Computed values

A sheet of W2Se3Te was studied in DFT (LDA) (remark: doubtful), where its ionization potential equals 5.45 eV.

Li₄TaCo₃O₈ (space group #166) (uniaxial strain ∥ [0001]: -3%) was studied in DFT-PBEsol, where its average transverse strain equals 0.631 %.

Measurements on Nb (Im-3m) find a bulk modulus of 170.2 GPa (298 K, isothermal). Within GFN1-xTB (tight binding), Nb (space group #229) is found to have a bulk elastic modulus of 101 GPa.

In experiments on AlSb (F-43m), the volume is 28.86 Å³/atom (diffraction). Within revPBE, wurtzite AlSb is found to have a mean atomic volume of 30.6 Å3/atom.

Within PET-OMat-S (machine-learned potential), Ti₂IrPdSi₄ (space group #6) (uniaxial strain ∥ [010]: +0.75%) is found to have a mean atomic volume of 14.7 Å3/atom.

Within PET-MAD-S 1.6 (machine-learned potential), rock-salt ZrN (space group Fm-3m) (+1.5% biaxial strain in the (001) plane, other dimensions held) is found to have a frequency of the lowest Γ-point optical mode (negative values denote imaginary frequencies) of 435.9 1/cm.

MgGeN₂ (space group #187) was studied in MACE-MPA-0 (machine-learned potential), where its modulus of rigidity (Hill average) equals 65.02 GPa, its VRH Young's modulus equals 171.1 GPa, its C11 equals 197.0 GPa, its C12 equals 151.7 GPa, its C13 equals 82.74 GPa and its C33 equals 382.2 GPa.

Within WC, YGaPb (space group #189) is found to have a calculated bandgap of 0.00 eV.

Within MACE-MPA-0 (machine-learned potential), PbBeS2 (space group R-3m) is found to have a frequency of the lowest Γ-point optical mode (negative values denote imaginary frequencies) of -252.1 1/cm.

Within PBE+D3(BJ), PbGePAs (space group R3m) (at 4 GPa) is found to have a mean atomic volume of 25.7 Å3/atom.

Within DFT-PBE, LiZnB2 (space group P-6m2) (at 6 GPa) is found to have a unit cell dimension a of 3.788 Å, a unit cell dimension c of 3.180 Å, a mass density of 3.948 g/cm³, an average nearest-neighbor distance of 1.888 Å, a minimum distance from Zn to its nearest neighbors of 2.187 Å and a d_max from Zn to its first coordination shell of 2.187 Å.

Within DFT-PBEsol, low cristobalite (SiO₂) (ε_biax = +2% in the (100) plane, all other strains zero) is found to have an elastic strain energy of 0.802 meV/atom and an average in-plane stress (tensile positive) of 0.737 GPa.

HfSnO₄ (space group #65) was studied in DFT (LDA), where its electron band mass equals 0.36 m_e.

CsFeS₂ (space group #71) (uniaxial strain ∥ [010]: +1%) was studied in DFT-r2SCAN, where its orientationally averaged effective hole mass (harmonic average) equals 1.413 m_e, its maximum spin magnetic moment on a single atom equals 3.270 μB, its elastic strain energy equals 0.347 meV/atom and its axial stress under uniaxial loading (tensile positive) equals 0.361 GPa.

antifluorite Rh₂P was studied in DFT-r2SCAN, where its bulk elastic modulus equals 245 GPa.

A free-standing 2D crystal of GeSb₂Te₄ was studied in HSE06@PBE, where its calculated smallest direct gap equals 0.864 eV.